Computed values

formula & symmetry & case & theory & remark & highest zone-center phonon frequency [cm⁻¹] & experimental value \\
\hline
AgInSe2 & R-3m & - & LDA & without LO-TO splitting & 166 & AgInSe2 (I-42d): highest zone-centre phonon = 219 cm⁻¹ (single crystal, polarised far-infrared reflectivity at room temperature) \\
Cu$_{4}$Ag$_{4}$Ge & I4/mmm, No. 139 & - & PBEsol & without LO-TO splitting & 199 & - \\
Sr2PdPtP2 & Pc & - & PBEsol & without LO-TO splitting & 336 & - \\
MgLaPt$_{2}$Al$_{2}$ & P$\bar{3}$m1, No. 164 & - & MACE-MPA-0 (machine-learned potential) & without LO-TO splitting & 309 & - \\
rhombohedral lithium niobate & R3c, No. 161 & -0.5% (11$\bar{2}$0) biaxial strain & HSE06 & without LO-TO splitting & 917 & unstrained LiNbO3 (R-3): highest zone-centre phonon = 738 cm⁻¹ (powder, Raman scattering) \\
FrBr$_{2}$ & C2/m, No. 12 & - & HSE06 & without LO-TO splitting & 242 & - \\
L12 PtPd$_{3}$ & - & - & EAM (force field) & without LO-TO splitting & 211 & - \\
GeBiTe$_{3}$ & R$\bar{3}$, No. 148 & +3% strain applied along the [1$\bar{1}$00] axis & HSE06+D3(BJ) & without LO-TO splitting & 301 & - \\